[HSE06+D3] SiBr4 (silicon(IV) bromide) [I-43m] (remark: doubtful: two programs disagree under rev-vdW-DF2): cell volume per atom = 43.4 Å^3/atom; vs lab value: SiBr4 (P21/c): volume = 33.91 Å³/atom (147 K, diffraction)
[PBEsol] F1 Rb3 S1 [Pm-3m]: cell volume per atom = 29.2 Å^3/atom
[PBEsol] SrTiO3 (strontium titanium trioxide) [Amm2]: cell volume per atom = 11.8 Å^3/atom; vs lab value: SrTiO3 (Pm-3m): volume = 11.91 Å³/atom (diffraction)
[MACE-MPA-0 (machine-learned potential)] MnFe4Pt3Ni4 [Pmmm]: cell volume per atom = 12.9 Å^3/atom
[SCAN+rVV10] Fe3 Ge1 [Fm-3m] (remark: doubtful): cell volume per atom = 11.6 Å^3/atom; vs lab value: Fe3 Ge1 (P63/mmc): volume = 12.21 Å³/atom (diffraction)
[SCAN+rVV10] O1 Sc2 Si1 [R-3m]: cell volume per atom = 14.6 Å^3/atom
[MEAM (force field)] Mn (elemental manganese) [Im-3m], pressure: 10 GPa: cell volume per atom = 11.7 Å^3/atom; vs lab value: Mn (I-43m) at ambient pressure: volume = 12.21 Å³/atom (298 K, diffraction)
[EAM (force field)] Co3 Mo1 Ti4 [P4/mmm]: cell volume per atom = 14.9 Å^3/atom
[PBEsol] Fe5Al6 [Immm]: cell volume per atom = 12.7 Å^3/atom
[r2SCAN] Ag1 Cu6 Ni2 Sn3 [Imm2], pressure: 20 GPa: cell volume per atom = 12.7 Å^3/atom
[r2SCAN] YLuIn2Al4 [P4/mmm]: cell volume per atom = 20.4 Å^3/atom
[PBEsol] USb2 (uranium diantimonide) [P4/nmm]: cell volume per atom = 25.6 Å^3/atom; vs lab value: volume = 26.59 Å³/atom (diffraction)